Calculated properties

NiRuSi4 (P4/mmm), neutral Ni-site vacancy (V_Ni), 24-atom cell, μi = μi(pure element) | DFT-PBE | formation energy: 2.38 eV
Hf2CSn MAX phase, neutral N interstitial (N_i), 32-atom supercell | DFT-PBEsol | maximum host-atom displacement: 0.438 Å
berndtite (SnS2) (P-3m1), two-dimensional crystal, thickness of 3 layers | PBE+D3(BJ) | EA: 5.18 eV; vs lab value: SnS2 (P-3m1): electron affinity 4.16 eV (single crystal, 300 K, slight surface contamination, possible band bending, XPS and IPES)
TaAgO3 (R-3c), (11-20)-oriented surface, 5.5 Å thick film | DFT-PBEsol | EA: 3.45 eV
WNb (Cmmm), (100)-oriented surface, 8.0 Å thick film | DFT-PBEsol | surface energy per unit area: 3.55 J/m^2
Y2Ga4ScAlN8 (P3m1) | DFT-PBEsol | D_calc: 5.066 g/cm3 | avg. NN distance rNN: 1.985 Å | cell length a: 3.334 Å | unit cell dimension c: 21.82 Å | mean nearest-neighbour (NN) distance of aluminum for a coordination number of 4: 1.976 Å | mean nearest-neighbour (NN) distance of scandium for a coordination number of 4: 2.077 Å
CrTiN2 (P4/mmm), (110)-oriented surface, 8.3 Å thick film | DFT-PBEsol | WF: 3.42 eV
CoLiO2 (P4/mmm), substitutional F on the O site (F_O) (next to 2 Co and 4 Li), 25% F substitution | DFT-PBE (remark: doubtful) | cell length a: 2.864 Å | unit cell dimension c: 4.377 Å | ⟨dNN⟩ (dopant site, 6-fold coordination): 2.182 Å | per-atom volume change ΔV/V0: 9.429 %
ZnNiLa2Sb4 (P-4m2), neutral Zn-site vacancy (V_Zn), 32-atom supercell | DFT-r2SCAN | average DOS within approximately ±0.4 eV of the Fermi level: 0.445 states/eV per atom
Ge3Si11 (R3m), neutral Si-site vacancy (V_Si) (site 5 of 11), in the silicon-rich limit, using a cell of 42 atoms | DFT (LDA) | formation energy: 3.25 eV
SnZnBr6 (R3), two-dimensional crystal, thickness of 2 layers | PBE+D3 | ionization energy: 7.22 eV
SnZnCdGeO6 (R3) | SevenNet-0 (machine-learned potential) | bulk modulus B: 89 GPa
CrZrHfN3 (P3m1), neutral N self-interstitial (N_i), 36-atom supercell | DFT-HSE06 | total magnetic moment per cell: 1.085 μB | largest single-site spin moment (m_max): 2.376 μB
rutile ZnF2 (P42/mnm) | DFT-PBEsol | V/N: 11.7 Å³/atom; vs lab value: volume 11.56 Å³/atom (293 K, diffraction)
Al2Tl2P2SbAs (Pm) | TPSS | average DOS within approximately ±0.4 eV of the Fermi level: 0.119 states/eV per atom
MgZnO2 (P-4m2), F substituting for O, 1 in 16 | DFT-PBE | cell length a: 3.304 Å | unit cell dimension c: 4.592 Å | ⟨dNN⟩ (dopant site, 4-fold coordination): 2.203 Å | per-atom volume change ΔV/V0: 2.173 %
delta-TiH2 (Fm-3m), (110) surface, 7.7 Å film | AM05 | WF: 2.68 eV
Pb2Ir2O7 (Fd-3m), neutral Ir-site vacancy (V_Ir), 44-atom supercell | DFT (LDA) (remark: doubtful: the moment doesn't fit the electron count, so bands are partly filled on this k-mesh) | total magnetic moment per cell: 2.592 μB | largest single-site spin moment (m_max): 0.346 μB
Ga4Sb3P (P-43m), Se substituting for Sb, 16.7% Se | DFT-r2SCAN | average DOS within approximately ±0.4 eV of the Fermi level: 0.163 states/eV per atom
Al3InC3 (P-6m2) | PET-OMAD-S (machine-learned potential) | bulk modulus B: 127 GPa
rock-salt ZnO (Fm-3m) | DFT-r2SCAN (remark: doubtful: it includes the strain energy of another functional's geometry) | heat of formation: -1.55 eV per atom; vs lab value: ZnO (wurtzite, P63mc): formation enthalpy -350 kJ/mol (300 K)
CuPt-ordered Ga2AsSb, (11-20)-oriented surface, 4.2 Å thick film | DFT-PBEsol | surface energy per unit area: 0.47 J/m^2
NiSb2 (Pnnm), neutral Sb vacancy, 24-atom cell | SCAN | average DOS within approximately ±0.4 eV of the Fermi level: 0.459 states/eV per atom
AlAs | B3LYP | calculated largest Eg near the Fermi energy: 2.895 eV | calculated gap between the highest occupied and lowest unoccupied levels: 2.895 eV; vs lab value: band gap 2.16 eV (approximate)
AlCu (R-3m), (10-10) surface, 7.1 Å film | DFT-PBEsol | average DOS within approximately ±0.2 eV of the Fermi level: 0.284 states/eV per atom
BaSrLiReO6 (F-43m), W substituting for Re, 1 in 4 | DFT-PBE (remark: doubtful) | substitution energy E_sub: -0.79 eV
GaBSb2 (P-4m2), neutral B interstitial, 64-atom cell | r2SCAN+D3(BJ) (remark: doubtful: the moment doesn't fit the electron count, so bands are partly filled on this k-mesh) | total magnetic moment per cell: 0.838 μB | largest single-site spin moment (m_max): 0.068 μB
SnZrGe4Si2O16 (Cm) | MACE-MPA-0+D3(BJ) (machine-learned potential) | V/N: 9.9 Å³/atom
orthorhombic Sn2Ni3, (100)-oriented surface, 10.6 Å thick film | DFT-r2SCAN (remark: doubtful: it includes the strain energy of another functional's geometry) | surface energy per unit area: 1.47 J/m^2
PdPtSi2 (P21/m), neutral Pd self-interstitial (Pd_i), (010) biaxial strain ε = -3% (indexed on the ordered crystal's axes), 32 atoms per cell, elemental reference states | DFT-r2SCAN (remark: doubtful: it includes the strain energy of another functional's geometry) | formation energy: 2.19 eV
MgTe (F-43m), (110)-oriented surface, 6.9 Å thick film | PBEsol+SOC (remark: doubtful: it includes the strain energy of another functional's geometry) | surface energy per unit area: 0.38 J/m^2
Al2GaInO6 (R3), neutral Al antisite on the In site (Al_In), 40-atom cell, μi = μi(pure element) | r2SCAN+rVV10 (remark: doubtful: it includes the strain energy of another functional's geometry) | formation energy: -3.28 eV